Q: What does r²SCAN give for Nb2IrZn (Pmmm, orthorhombic)?
A: The absolute value of the nuclear quadrupole coupling constant of iridium is 261 MHz and the Ir NQR frequency ν_NQR (highest line) is 145 MHz.

Task: estimate the r2SCAN+rVV10 result for the 193Ir nuclear gamma resonance (NGR) spectrum of LaIrI (P-3m1, trigonal).
Answer: quadrupole splitting ΔEQ of Ir 2.34 mm/s, Vzz(Ir) 15.2 ×10²¹ V/m² and (Vxx − Vyy)/Vzz at the Ir site 0.00

Q: What does r2SCAN+rVV10 with HSE06 band edges give for I41/amd Mo2N(001) on R3m Sb2TeSe2(0001) (remark: this method failed a lab check: a barrier's change between two metals on one substrate)?
A: The Schottky barrier height for electrons is 0.22 eV and the Schottky barrier height for holes is 0.12 eV.

Q: What does r²SCAN give for La4IrZn3 (P4/mmm, tetragonal)?
A: The La–Ir nearest-neighbor distance is 3.11 Å and the La–Zn nearest-neighbor distance is 3.21 Å.

Task: estimate the r2SCAN + spin-orbit coupling result for n-type conduction in Co2PdNb4Se12 (C2/m, monoclinic) (remark: The undoped crystal's own electrons and holes change the coefficient by 10 μV/K or more up to 10²⁰ per cm³ at 300 K, up to 10²⁰ at 600 K and up to 10²⁰ at 900 K, and the second set's often at heavier doping and lower temperature too. Those values hang on the overlap, and on giving electrons and holes the same relaxation time. r2SCAN can close a real gap).
Answer: Seebeck coefficient (1e+18 cm⁻³ doping, 900 K) -9 μV K⁻¹, Seebeck coefficient (1e+19 cm⁻³ doping, 900 K) -9 μV K⁻¹ and Seebeck coefficient (1e+20 cm⁻³ doping, 900 K) -12 μV K⁻¹

Q: What does HSE06 + spin-orbit coupling give for valence-band holes in ordered Mg0.2Cd0.8Te (R3m, rhombohedral)?
A: The maximum power factor divided by relaxation time at 600 K with a Seebeck coefficient magnitude of at least 100 μV/K is 11 ×10¹⁰ W/(m K² s).

Q: What does r²SCAN give for Nb2AlC on InGaP2(001)?
A: The interfacial energy σ is 0.05 J m-2.

Task: estimate the HSE06 result for a vacancy on the Zn sublattice in MgZn2O3 (Imm2, orthorhombic) (remark: further charges may be stable).
Answer: ε(0/2+) − Ev 0.59 eV and Ec − ε(0/2+) 2.61 eV

Q: What does r²SCAN give for the 193Ir nuclear gamma resonance (NGR) spectrum of Y3Ir2Ga9 (Immm, orthorhombic)?
A: The quadrupole splitting ΔEQ of Ir is -1.29 mm/s, the Vzz(Ir) is -7.81 ×10²¹ V/m² and the (Vxx − Vyy)/Vzz at the Ir site is 0.67.

Task: estimate the optB86b-vdW result for orthorhombic ZnSb (Pbca, orthorhombic).
Answer: ΔEf -0.01 eV per atom
Experimentally, it has a formation enthalpy of -15.8 kJ/mol, or -0.0819 eV per atom (at 298 K, by drop solution calorimetry).

Task: estimate the r2SCAN+rVV10 with HSE06 band edges result for Pb on Bi's site in Bi2WO4(TeO3)2 (C2/c) (in the growth that favours it most) (remark: further charges may be stable).
Answer: charge-state +1 formation energy (EF at the VB maximum) 0.31 eV

Q: What does r2SCAN + spin-orbit coupling give for MnNi6Rh5 (Immm, orthorhombic)?
A: The magnetocrystalline anisotropy constant is 1.76 MJ/m³, the magnetocrystalline anisotropy energy is 0.23 meV per magnetic atom, the anisotropy field Ba is 4.1 T, the hardness parameter κ is 1.38 and the theoretical maximum energy product is 230 kJ/m³.